C4H6N4O4 (R-3): calculated and measured properties

Volume. In the lab it is 9.41 Å³/atom (293 K, diffraction). Calculations give 8.991 Å³/atom with r2SCAN+D4, 8.423 Å³/atom with PBEsol+D3, 9.127 Å³/atom with rVV10, 8.956 Å³/atom with r2SCAN+D3(BJ), 9.302 Å³/atom with HSE06+D3(BJ) and 8.64 Å³/atom with SCAN+rVV10.

Lattice constant a. Experiment gives 23.093 Å (293 K, diffraction). Calculations give 23.03 Å with r2SCAN+D3(BJ).